Simulation summary

Formula & Symmetry & Case & Theory & Remark & ΔEf [eV/atom] & experiment \\
\hline
CaHgP & P-62m & - & MACE-MPA-0 (machine-learned potential) & - & -0.5 & - \\
Ga₂ScB₃N₆ & P3m1, no. 156 & - & DFT (PBE) & - & -0.5 & - \\
InSe & Pnnm, no. 58 & relaxed from P21/c & DFT (r2SCAN) & doubtful: it includes the strain energy of another functional's geometry & -0.6 & InSe (R3m): formation enthalpy -118 kJ/mol (powder, 298 K, standard enthalpy from Barin's thermochemical tables) \\
ilmenite MnNiO₃ & - & - & PBE+U & - & -1.6 & - \\
AgSe2NbO7 & Cmcm & - & DFT (r2SCAN) & doubtful: it includes the strain energy of another functional's geometry & -1.4 & - \\
Ge₂InSbTe₅ & R3m, no. 160 & - & DFT-LDA & doubtful: it includes the strain energy of another functional's geometry & -0.1 & - \\
Ti2SbAsTe5 & P3m1 & - & rev-vdW-DF2 & - & -0.2 & - \\
Sr3ZnHF7 & Amm2 & - & SevenNet-0 (machine-learned potential) & - & -3.0 & - \\
FeTeSe & Pmn2₁, no. 31 & - & WC & - & -0.4 & - \\
AgAuF₄ & I4/mcm, no. 140 & - & MS2 & doubtful: it includes the strain energy of another functional's geometry & -1.0 & - \\
NaNbO₃ & R3c, no. 161 & - & MACE-MPA-0+D3(BJ) (machine-learned potential) & - & -2.6 & NaNbO3 (orthorhombic, Pbcm): formation enthalpy -1287 kJ/mol (298 K) \\
NaNbSe3 & R3c & - & DFT (r2SCAN) & - & -0.9 & - \\
Hf₄S₇Se & P3m1, no. 156 & - & r2SCAN+D3(BJ) & - & -1.8 & - \\
Rb₂InGaSe₄ & I4̄2m, no. 121 & - & DFT-LDA & - & -0.9 & - \\
Ba₃Mg₂Hf₃Sb₁₀ & Amm2, no. 38 & - & MS2 & doubtful: it includes the strain energy of another functional's geometry & -0.4 & - \\
Sr₂FeO₂Br₂ & I4/mmm, no. 139 & - & DFT-LDA & doubtful: it includes the strain energy of another functional's geometry & -2.5 & - \\